DFT results

1. G-phase Mg₆Ni₁₆Ge₇: r²SCAN cell volume per atom 12.9 Å³ per atom
2. Y₃Ni₆Ga₂ [Im3̄m]: r²SCAN Wulff shape elongation 1, flatness of the crystal's equilibrium form 1, mean specific surface energy of the Wulff polyhedron 1.502 J/m^2, energy of formation of a 5 nm nanocrystal -0.336 eV per atom, equilibrium crystal shape (ECS) sphericity Ψ 0.94
3. VW3 [Fm-3m]: r²SCAN modulus of rigidity 125 GPa, tensile modulus 327 GPa
4. Ca4PtZn3 [Pmm2]: r²SCAN bulk modulus B_0 40 GPa
5. Ba₂PtCu [R3m]: RPA on RPBE's orbitals, for r2SCAN+rVV10's lowest face E_surf (RPA) 0.25 J/m^2
6. Ta2Nb3C4 [C2/m], interstitial P: r²SCAN E_bind (single P interstitial) -0.94 eV, ΔV on adding one P atom 15.6 Å³, change in total magnetic moment of the cell on adding one P atom 0.00 μ_B
7. Ni₂MnGa(114) surface [I4/mmm]: r²SCAN work function 4.40 eV
8. ordered Mg₀.₅Zn₀.₅O [I4₁/amd]: HSE calculated band-gap energy 3.76 eV; vs lab value: Mg0.5Zn0.5O (alloy, P63mc): band gap 4.5 eV (film)